[r2SCAN+rVV10] MnCr2Te4 [C2/m]: volume per atom = 25.4 Å^3/atom
[r2SCAN] uranium cobalt arsenide (UCoAs2) [P4/nmm, No. 129] (remark: the magnetic order is undecided): net spin moment = 0.14 μ_B/atom; vs experimental value: saturation moment per atom = 0.45 μB
[r2SCAN] barium lanthanum magnesium oxide (BaLa2MgO5) [Immm, No. 71]: B0 = 116 GPa
[r2SCAN] rock-salt yttrium phosphide [Fm-3m, No. 225]: volume per atom = 22.9 Å^3/atom; vs experimental value: volume = 22.69 Å³/atom (diffraction)
[r2SCAN] La3IrSn [Pnma], (102) surface (remark: perhaps lowered by a distortion): E_surf = 0.83 J m⁻²
[PBEsol] nickel silicide (Ni7Si) [Fm-3m, No. 225]: ρ = 8.78 g/cm3, decomposition energy (negative if stable) = 20 meV per atom, DOS at EF = 1.34 per eV per atom
[r2SCAN] manganese aluminum arsenide (Mn2Al2As) [C2/m, No. 12]: net spin moment = 0.00 μ_B/atom
[r2SCAN] Ti5Sn2N3 [R-3m]: shear modulus of elasticity = 87 GPa, Young's modulus E = 223 GPa